DFT results

hemimorphite (Zn₄Si₂O₇(OH)₂·H₂O); MS2; elastic constant C33 120 GPa; elastic constant C44 16.8 GPa; elastic constant C66 22.1 GPa
Pb4Ga4GeS12 (P-421c); optB86b-vdW; average volume per atom 23.5 A^3/atom [experiment: volume = 23.43 Å³/atom (293 K, diffraction)]
cyclohexasulfur (sulphur); MS2; longitudinal acoustic velocity (v_L) 1.92 km/s; transverse sound velocity 1.17 km/s; Θ_D 115 K [experiment: S (orthorhombic, Fddd): Debye temperature = 165 K (0 to 10 K, calorimetric)]
aluminum tribromide (P2₁/c); r2SCAN+D3; lattice parameter a 7.478 Å; unit-cell parameter b 6.952 Å; c 10.146 Å; lattice angle β 96.86 °
gamma-Ni₃₁Si₁₂; HSE06+D3; lattice parameter a 6.487 Å; c 12.015 Å [experiment: a = 6.671, c = 12.288 Å (diffraction)]
nickel thiophosphate (C2/m); revTPSS (remark: it relaxed far from the starting structure); formation energy per atom -0.26 eV atom⁻¹
cubic disodium tungstate; revPBE; high-frequency dielectric constant 2.70
C14 Laves phase Fe₂Nb (P6₃/mmc); revTPSS; formation energy per atom -0.14 eV atom⁻¹ [experiment: formation enthalpy = -40.8 kJ/mol, or -0.141 eV/atom (C14 Laves (MgZn2 type), drop solution calorimetry)]